Within PBE, AuBi$_{4}$CuSn$_{4}$ (space group C2) (+2.4% (001) biaxial strain, out-of-plane dimension fixed) is found to have a mean distance to the nearest neighbour of 2.907 Å, a shortest distance from Sn to its first shell of neighbours of 2.788 Å and a longest distance from Sn to its first shell of neighbours of 3.462 Å. Within PBEsol, AgBaBi (space group P6$_{3}$/mmc) (P = 0.5 GPa) is found to have a volume of 31.6 Å³/atom. Experiment gives AgBaBi (P63/mmc) at ambient pressure a volume of 32.17 Å³/atom (293 K, diffraction). Within LAK, CdCoO$_{3}$ (space group P4/mmm) (P4/mbm before relaxation) is found to have a net magnetic moment of 0.52 μB/atom. orthorhombic Mo3ReS8 (space group Pmm2) (-3% biaxial strain in the (010) plane) was studied in PBE+D3(BJ), where its longest distance from S to its first shell of neighbours equals 2.417 Å and its strain normal to the (010) plane equals 1.323 %. CaGa4O7 (space group C2/c) (-1% biaxial strain in the (001) plane) was studied in PBE, where its energy relative to the unstrained cell equals 1.554 meV/atom and its mean in-plane stress, positive in tension equals -1.812 GPa. Within PBE, AlGa$_{3}$P$_{4}$ (space group P-43m) is found to have a density of 3.584 g/cm³, a mean distance to the nearest neighbour of 2.381 Å, a lattice constant a of 5.505 Å and a mean distance from the P site to its 4 nearest neighbours of 2.384 Å. Al3SbAs2 (space group Imm2) was studied in PET-OMat-S (machine-learned potential), where its formation energy equals -0.35 eV/atom. LaO$_{3}$Y (space group P3m1) was studied in PET-OMat-S (machine-learned potential), where its volume equals 15.2 Å³/atom. Within SevenNet-l3i5 (machine-learned potential), C$_{6}$Hf$_{2}$Ta$_{3}$W (space group C2) is found to have a lowest optical phonon at the zone centre (negative if imaginary) of 81.58 cm⁻¹. Within SevenNet-0 (machine-learned potential), AuCu3-type Sn$_{3}$Th is found to have a longitudinal speed of sound in a polycrystal of 2.863 km/s, a transverse speed of sound in a polycrystal of 1.079 km/s and an elastic Debye temperature of 121.6 K. Within PET-OMat-S (machine-learned potential), Se$_{3}$TeZn$_{4}$ (space group P-43m) is found to have a volume of 25.1 Å³/atom. Within PBEsol, Be$_{2}$CaN$_{2}$ (space group P-3m1) is found to have a lowest optical phonon at the zone centre (negative if imaginary) of 259.8 cm⁻¹, a mean electronic relative permittivity of 5.750, a long-wavelength refractive index (mean over directions) of 2.398 and a birefringence (extraordinary less ordinary index) of 0.144. AgI$_{6}$LuRb$_{2}$ (space group Fm-3m) was studied in PET-OMAD-S+D3(BJ) (machine-learned potential), where its lowest optical phonon at the zone centre (negative if imaginary) equals -40.39 cm⁻¹. orthorhombic PtSi (space group Pnma) was studied in PET-OMat-S (machine-learned potential), where its volume equals 15.3 Å³/atom. Experimentally, it has a volume of 14.95 Å³/atom (diffraction). Within r2SCAN, CdPbTe$_{2}$ (space group I4/mcm) (P = 3 GPa) is found to have a change in volume of -6.098 %. Within PBE, Li$_{2}$O$_{7}$PbTa$_{2}$ (space group I4/mmm) is found to have a lowest optical phonon at the zone centre (negative if imaginary) of -58.84 cm⁻¹. Within PBE+U, Ba$_{3}$CdO$_{9}$V$_{2}$ (space group P-3m1) is found to have a volume of 13.8 Å³/atom. HfO$_{6}$SnZn$_{2}$ (space group R3) ((10-10) in-plane biaxial strain of +1.6%) was studied in MACE-MPA-0 (machine-learned potential), where its energy relative to the unstrained cell equals 4.745 meV/atom and its mean in-plane stress, positive in tension equals 4.049 GPa. cubic perovskite BaMoO$_{3}$ was studied in PBE, where its volume equals 13.7 Å³/atom. AlC$_{4}$SiTa$_{6}$ (space group P-6m2) was studied in PET-OMAD-S (machine-learned potential) (remark: without LO-TO splitting), where its highest zone-center phonon frequency equals 650 cm-1. A nanosheet of Bi$_{6}$SSe$_{4}$Te$_{4}$ was studied in PBEsol (remark: doubtful), where its hole mass (harmonic mean over directions) equals 0.350 m_e. HfZr4N5 (space group R-3m) was studied in r2SCAN (remark: doubtful: it includes the strain energy of another functional's geometry), where its formation energy equals -1.99 eV/atom. Within PBE, Ni (space group Im-3m) is found to have a volume of 11.0 Å³/atom. Measurements on Ni (Fm-3m) find a volume of 10.94 Å³/atom (293 K, diffraction). InSeTeTl (space group Ima2) (+2% (010) biaxial strain, out-of-plane dimension fixed) was studied in HSE06@PBE, where its calculated band gap equals 0.91 eV.